Calculated properties

tetragonal Al4Re4W in I4/mmm, No. 139 / DFT-r2SCAN / computed VBM–CBM gap: 0.00 eV
Ta2CuZn3 in P63/mmc, (10-10) surface, another cut / DFT-r2SCAN / electron work function: 4.01 eV
tetragonal Nb2TiO3 in P4/mmm, No. 123 / DFT-r2SCAN / B0: 250 GPa
Pd3Pb2Sb in P63/mmc, (10-13) surface / DFT-r2SCAN / surface energy γ: 0.77 J m⁻²
MgFeAlO4 in Imma / r2SCAN+U / total magnetic moment per atom: 0.00 μB per atom [experiment: MgFeAlO4 (spinel, Fd-3m): saturation moment per atom 0.043 μB]
monoclinic BeFe2TiSi2 (001) surface in C2/m, No. 12 / DFT-r2SCAN / surface energy γ: 1.18 J m⁻²
tetragonal Al6NbZr in P4/mmm, No. 123, spin-orbit: if heavy / DFT-r2SCAN / ρ(300 K) for 8 nm × 8 nm wire (r2SCAN, SOC-corrected where applicable): 50.8 μΩ·cm
monoclinic Ru3Sr2O8 in C2/m, No. 12 / DFT-r2SCAN / frequency of the lowest Γ-point optical mode: 110 1/cm
rhombohedral CuLaO2 in R-3m, No. 166, temperature: 300, grain: 50 / Boltzmann equation in PET-MAD, on a structure that the potential relaxed and DFT didn't / coherence fraction κC/κL at 300 K (MLIP, BTE): 0.83 % / fraction of the scattering of heat-carrying phonons arising from four-phonon (4ph) processes at 300 K in a Boltzmann transport calculation with a machine learning interatomic potential (MLIP): 18.7 % / phonon mean-free-path at a normalised accumulated thermal conductivity of 0.5 at 300 K (Peierls–Boltzmann equation, ML interatomic potential): 179.3 nm / lattice thermal conductivity along the a axis at 300 K from the Boltzmann transport equation with a machine learning interatomic potential: 14.17 W/(m·K) / κph,b (300 K, MLIP + BTE): 14.17 W/(m·K) / lattice thermal conductivity along the c axis at 300 K (BTE, MLIP): 16.30 W/(m·K)
tetragonal Be3Au2Pd in P4mm, No. 99 / DFT-r2SCAN / α²F-weighted log-average phonon energy from r2SCAN: 15.6 meV / defect-free London length λL with the r2SCAN functional: 36 nm / intrinsic coherence length ξ0 from r²SCAN: 1579 nm / r2SCAN-calculated λ × mean-squared phonon energy: 357 meV²
ZrSiO4 in I41/amd / DFT-r2SCAN / scattering efficiency S of the strongest band at Raman shifts above 50 cm⁻¹: 99.0 10⁻⁹ per cm and steradian / total Raman scattering efficiency above 50 cm⁻¹ (excluding LO modes): 305.1 10⁻⁹ per cm and steradian / area of the most intense Raman band as a percentage of the total spectral area: 32 % / maximum zone-center phonon frequency without the nonanalytic correction: 1024 1/cm [experiment: highest zone-centre phonon 1008 cm⁻¹ (zircon, tetragonal, Raman spectroscopy)]
MgSn2S4 in Fd-3m / r2SCAN+rVV10 / B0: 60 GPa
AlGe3Sb in Pnma, (100) surface / r2SCAN+rVV10 / VBM depth below vacuum: 4.51 eV
SrLa3Mn4Sn4 in Pm / DFT-r2SCAN / B0: 56 GPa
hexagonal Ti3P2Se in P6_3/mmc, No. 194 / DFT-r2SCAN / volume per atom: 16.2 A^3/atom
cubic Nb2BaKO6 in Fm-3m, No. 225 / r2SCAN, from the Fermi surface / average unscreened plasma frequency: 3.83 eV
monoclinic RaSiO3 in C2/c, No. 15 / DFT-r2SCAN / calculated density: 5.48 g/cm^3 / ΔE vs. competing phases: -11 meV atom⁻¹ / atomization energy per atom: 6.10 eV/atom
orthorhombic GaScMnS4 in Pnma, No. 62 / DFT-r2SCAN / B0: 64 GPa
cubic FeCsO2, temperature: 300 / PET-OMat, anharmonic (SCPH), static frequency at 300 K, on a structure that the potential relaxed and DFT didn't / lowest static optical phonon frequency at Γ (SCPH, ML potential, 300 K): -55 1/cm
hexagonal HgTi5B8 in P-6m2, No. 187 / DFT-r2SCAN / volume per atom: 10.0 A^3/atom
tetragonal SiP in P4_2/m, No. 84, carriers: holes / a model fitted to full electron-phonon transport (PBEsol, on bands fitted to HSE06's) / highest direction-averaged hole power factor (PF), modeled by a fit to full matrix elements: 4.9 μW/(cm K²)
monoclinic MgLiBS3 in Cc, No. 9 / HSEsol (remark: without LO-TO splitting) / maximum zone-center phonon frequency (no LO-TO splitting): 896 1/cm
CsK2Fe8Te8 in Cm / r2SCAN+DMFT at 600 K with a fixed double counting / relative change in resistivity for a tenfold reduction in the assumed scattering rate: 1 % / paramagnetic-state power factor at 600 K from dynamical mean-field theory: 0.1 μW/(cm K²) / paramagnetic-state electron thermal conductivity at 600 K from dynamical mean-field theory: 1.5 W/(m·K)
tetragonal AuBa2P in I4_1/amd, No. 141 / Boltzmann equation in r2SCAN+rVV10 / relative coherence contribution to the lattice thermal conductivity at 300 K (BTE, r2SCAN): 7.69 % / κL,max/κL,min at 300 K (r2SCAN, BTE): 2.03 / lowest principal lattice thermal conductivity at 300 K from the phonon Boltzmann equation with r2SCAN force constants: 0.95 W/(m·K) / mean relative spectral width of the phonon modes at 300 K from Boltzmann transport theory at the r²SCAN level: 3.66 % / r2SCAN BTE lattice thermal conductivity at 300 K, averaged over x, y and z: 1.60 W/(m·K)